Calculated properties

| Compound | Symmetry | System | Theory | Remark | Result | experiment |
|---|---|---|---|---|---|---|
| monoclinic Mo4Rh8Co3Ni | Cm | under biaxial strain of +2% in the (010) plane | vdW-DF-C09 | doubtful: the run may have ended in a false, metastable or unconverged electronic or spin state | net magnetic moment 0.0 μB/atom | - |
| monoclinic Ta2MoAl7Co | Cm | - | r2SCAN+rVV10 | - | volume 15 Å³/atom | - |
| orthorhombic ZnCd3SeTe3 | Amm2 | - | HSE06 | - | mean electron effective mass 0.11 m_e | - |
| trippkeite (copper(II) metaarsenite) | - | under biaxial strain of +1.5% in the (110) plane | rev-vdW-DF2 | doubtful | hole mass (harmonic mean over directions) 2.986 m_e | - |
| tetragonal MoCo2Al3 | P4/mmm | - | SevenNet-0 (machine-learned potential) | doubtful: it relaxed to a cell whose proportions differ from the given one's by over 8% | lowest optical phonon at the zone centre (negative if imaginary) 92.43 cm⁻¹ | - |
| monoclinic TaNb2Si3Ge3 | C2 | - | SevenNet-l3i5 (machine-learned potential) | - | bulk modulus 148 GPa | - |
| cubic NpSn3 | Pm-3m | under biaxial strain of +4.5% in the (001) plane | PET-OMat-S (machine-learned potential) | - | volume 26 Å³/atom | unstrained NpSn3 (Pm-3m): volume = 24.77 Å³/atom (diffraction) |
| rhombohedral SrCaSSe | R3m | - | MACE-MPA-0 (machine-learned potential) | - | formation energy -2.1 eV/atom | - |
| tetragonal Bi2RuNiO6 | P4/mmm | - | LDA+SOC | - | density of states within about 0.2 eV of the Fermi level 0.735 states/eV per atom; largest spin moment on one atom 0.710 μB; largest orbital moment on one atom, in size 0.121 μB | - |
| orthorhombic hafnium zirconate (HfZrO4) | Cmmm | - | HSE06+BSE | - | binding energy of the lowest direct exciton 0.450 eV; refractive index at 589 nm with excitons 2.213 | - |
| tetragonal FeRh4AuGa2 | P4/mmm | under biaxial strain of -1.5% in the (001) plane | HSE06 | - | net magnetic moment 0.6 μB/atom | - |
| Co4Ni3Cu | P2/m | +2% uniaxial strain along [010] | PBEsol | - | volume 11 Å³/atom | - |
| Sc5Pt4Sn | P4/mmm | - | PBEsol | - | volume 18 Å³/atom | - |
| hexagonal SrAu3Ni2 | P6/mmm | - | r²SCAN | - | elastic constant C33 211.1 GPa; elastic constant C44 57.54 GPa; largest spin moment on one atom 0.281 μB; Poisson's ratio (Hill average) 0.317; longitudinal speed of sound in a polycrystal 3.895 km/s; transverse speed of sound in a polycrystal 2.017 km/s | - |
| trigonal ScAgSe2 | P3m1 | in the ScAgS2 lattice | DD-RSH-CAM+SOC | - | calculated smallest direct gap 2.412 eV | - |
| tetragonal Sn3Ge3Se5Te | P4mm | under biaxial strain of +1.6% in the (001) plane | r²SCAN | - | volume 27 Å³/atom | - |
| hexagonal NbMnGaC | P-6m2 | in the VMnGaC lattice | r²SCAN | - | density of states within about 0.2 eV of the Fermi level 0.405 states/eV per atom; spin polarisation near the Fermi level 8.77 %; largest spin moment on one atom 2.639 μB | - |
| NaBCl4 | Cmcm | - | LDA | - | formation energy -1.4 eV/atom | - |
| cubic RbBaP | F-43m | in the KBaP lattice | PBEsol | - | onset of strong absorption (10 per μm) 1.897 eV; reflectance at 589 nm 32.58 %; refractive index at 589 nm 3.470; extinction coefficient at 589 nm 0.779; refractive index at 193 nm 1.688; extinction coefficient at 193 nm 1.524 | - |
| rhombohedral Y3TaCo8 | R3m | - | optB88-vdW | - | net magnetic moment 0.0 μB/atom | - |
| orthorhombic La4Ge2SSe | Cmmm | - | MACE-MPA-0 (machine-learned potential) | - | energy relative to the P2/m order -37.41 meV/atom | - |
| rhombohedral Pb4SSe3 | R-3m | - | PBEsol | - | shear modulus (Hill average) 30.91 GPa; Young's modulus (Hill average) 78.20 GPa; elastic constant C11 94.86 GPa; elastic constant C12 28.44 GPa; elastic constant C13 43.33 GPa | - |
| SiBi4Se7 | P-3m1 | -4.5% biaxial strain in the (0001) plane | rVV10 | - | calculated smallest direct gap 0.410 eV | - |
| triclinic C14N2H6TeSe | P1 | - | HSE06+D3(BJ) | doubtful: the cell isn't fully relaxed | volume 12 Å³/atom | - |
| tetragonal W4Mo3 | I4/mmm | - | TASK | doubtful | density of states within about 0.2 eV of the Fermi level 0.415 states/eV per atom | - |
| orthorhombic SrCuSe2 | Cmcm | under biaxial strain of -1.2% in the (001) plane | HSE06 | - | calculated band gap 0.0 eV | - |
| monoclinic Na2Cu2CrTe4 | C2/m | - | LDA | - | net magnetic moment 0.3 μB/atom | - |
| tetragonal Ir5Al | P4/mmm | - | LDA | without LO-TO splitting | highest zone-center phonon frequency 339 cm-1 | - |
| Al6NP4As | P3m1 | - | GFN1-xTB (tight binding) | - | volume 20 Å³/atom | - |
| AgC4N3 | Ima2 | - | r2SCAN+D3(BJ) | - | median energy of the optical transitions 6.837 eV | - |
| CsYbF3 | Pm-3m | - | r2SCAN+rVV10 | - | volume 17 Å³/atom | - |
| monoclinic Zr2PtNi | P21/m | - | MACE-MPA-0 (machine-learned potential) | - | formation energy -0.8 eV/atom | - |